First-principles data

When GaAlP₂ in R3m, #160 is calculated with PBE, the formation enthalpy is -0.52 eV/atom.

When Ba₂MnMoO₆ in Fm3̄m, #225 is calculated with LDA (remark: doubtful: the moment doesn't fit the electron count, so bands are partly filled on this k-mesh), the largest on-site spin moment is 3.782 μB. In experiments on it, the ordered moment is 4.04 μB (cubic rock-salt-ordered double perovskite, powder, for Mn, neutron diffraction).

We ran PBE+D3(BJ) on neutral V_S (site 1 of 2) in Hf₂SSeTe₂ in Cm, #8 (24 atoms per supercell) and found that its mean radial displacement of the defect's first coordination shell (positive outward) is 0.053 Å and its maximum host-atom displacement is 0.082 Å.

When the (111) surface of Sn in Fm-3m (13.9 Å film) is calculated with PBE, the electronic density of states near the Fermi level (within about 0.2 eV) is 0.532 states/eV per atom.